## PdCs<sub>2</sub>Br<sub>2</sub>F<sub>4</sub> (I4/mmm, no. 139)
HSE06 results
calculated band gap: 1.62 eV

## SrNb2O6 (P21/c)
GW (G₀W₀@r2SCAN) results
calculated band gap: 4.87 eV
lab value: band gap = 4.18 eV (powder, UV-vis diffuse reflectance absorption edge)

## Mo<sub>2</sub>Ra<sub>3</sub>O<sub>6</sub>N<sub>2</sub> (R-3m, no. 166)
r²SCAN results
calculated band gap: 3.50 eV

## ordered Ga<sub>0.5</sub>Al<sub>0.5</sub>F<sub>3</sub> (R-3, no. 148)
HSE06 results
calculated band gap: 8.93 eV